Calculated properties

Cd2AgInS4 (Cm); r2SCAN; volume 25.1 Å³/atom
LaYSn2 (Amm2); HSE06 (remark: doubtful: it includes the strain energy of another functional's geometry); E_form -0.89 eV/atom
BaMg2O3 (Immm); r2SCAN; lowest zone-center optical phonon frequency (negative if imaginary) 112.1 1/cm; directionally averaged lattice thermal conductivity κL at 300 K 10.37 W m⁻¹ K⁻¹; isotropic average of the lattice thermal conductivity tensor at 300 K in the absence of isotopic disorder 10.59 W m⁻¹ K⁻¹
Cs2AgBiBr6 (Fm-3m); PBEsol; average electron effective mass 0.28 m0
MgO (P63mc), on the lattice of ZnO; PET-OMat-S (machine-learned potential) (remark: without LO-TO splitting); highest-frequency Γ mode without LO–TO splitting 644 1/cm; vs measured: unstrained MgO (rocksalt, Fm-3m): highest zone-centre phonon 396.5 cm⁻¹ (single crystal, 295 K, infrared reflectance)
BSe (R-3m), +1% biaxial strain in the (0001) plane; r2SCAN+rVV10; volume 16.5 Å³/atom
CdZn3Te3S (Amm2); PET-MAD-S 1.6 (machine-learned potential); speed of sound (shear waves, polycrystal) 1.949 km/s; elastic Debye temperature θD 214.7 K
Ga6PAs5 (C222); PET-OMAD-S (machine-learned potential); E_form -0.32 eV/atom
Mg2SO (Cmmm); OFR2; volume 17.1 Å³/atom
Cr2MoRh6Pt3 (C2/m); HSE06; computed band gap 0.00 eV
ZrV3C4 (Pmm2); r2SCAN; volume 12.4 Å³/atom
Cs2Li2SnO4 (C2/m); PBEsol (remark: without LO-TO splitting); highest-frequency Γ mode without LO–TO splitting 623 1/cm
CaAgZnSi2 (I-4m2), +3% biaxial strain in the (001) plane, other dimensions held; PBEsol (remark: without LO-TO splitting); highest-frequency Γ mode without LO–TO splitting 430 1/cm
Ga2Se2Te (C2/m); r2SCAN; volume 25.0 Å³/atom; vs measured: Ga2Se2Te (I41md): volume 28.26 Å³/atom (diffraction)
CdZnSnSe4 (I-4), -1% biaxial strain in the (001) plane; PBEsol (remark: doubtful); ε∞ (isotropic average) 8.814; mean long-wavelength refractive index 2.969
Ba2AgAuAs2 (P-6m2); r2SCAN (remark: without LO-TO splitting); highest-frequency Γ mode without LO–TO splitting 161 1/cm